crystal	space group	system	method	remark	result	observed
Na2Au2TeSe	P4mm, #99	pressurized to 1.5 GPa	PBEsol0	doubtful: the k-mesh, or the interpolation on it, may be too coarse	calculated Eg^dir 0.675 eV	-
CdGeCrO4	Pnma, #62	-	r2SCAN	-	net magnetic moment μ 0.0 μB/atom	-
IrCo	R-3m, #166	+1.2% [11-20] uniaxial strain	LDA	-	net magnetic moment μ 0.0 μB/atom	-
MnFe2Ni9	P4/mmm	+2.25% biaxial strain in the (001) plane, other dimensions held	RPBE	-	electronic DOS in a window of about ±0.4 eV centered on the Fermi energy 0.770 states/eV per atom; spin polarisation of the electronic states near the Fermi level -42.52 %; highest spin magnetic moment among all atomic sites 3.285 μB	-
CoNi2Si6	I4/mmm, #139	pressurized to 6 GPa	PBEsol	-	volumetric change -3.128 %	-
TiGeSi	Fdd2, #43	biaxially strained by -1.6% in the (001) plane	PBEsol	-	cell volume per atom 14 Å³/atom	-
Gd2SeO	R-3m, #166	-	SevenNet-l3i5 (machine-learned potential)	without LO-TO splitting	highest Γ-point phonon frequency 232 1/cm	-
TiVO4	Pc, #7	-	PBE	doubtful: the average over energy may be far from the value at the Fermi level itself, and can even change the other way	electronic DOS in a window of about ±0.4 eV centered on the Fermi energy 0.369 states/eV per atom	-
CaTiB4C4	P4/m	-3% biaxial strain in the (001) plane	PBEsol	-	calculated VBM–CBM gap 0.0 eV	-
Al2AsSb	R3m, #160	biaxially strained by +1.6% in the (0001) plane	PBE	doubtful: the gap is so narrow that the bands may be inverted	electron band mass 0.07 m_e	-
VTaC2	P-6, #174	biaxially strained by -1.2% in the (11-20) plane	MACE-MPA-0 (machine-learned potential)	-	cell volume per atom 11 Å³/atom	-
GeSiO4	P321, #150	biaxially strained by -2.4% in the (0001) plane	HSE06@PBE	-	calculated Eg^dir 6.030 eV	-
anatase (TiO2)	-	+3% equibiaxial strain in (001), other strain components zero	Buckingham (force field)	-	lowest Γ-point phonon frequency excluding acoustic modes (imaginary reported as negative) 224.5 1/cm	-
Li12Mn4SO11	Amm2, #38	-	r2SCAN+rVV10	not the ground state	calculated VBM–CBM gap 0.4 eV	-
SnPb5C4Ge2	P3m1, #156	pressurized to 0.5 GPa	PBEsol	-	cell volume per atom 21 Å³/atom	-
chalcopyrite ZnGeAs2	I-42d, #122	-	PBE+D3(BJ)	-	cell volume per atom 23 Å³/atom	volume 22.40 Å³/atom (diffraction)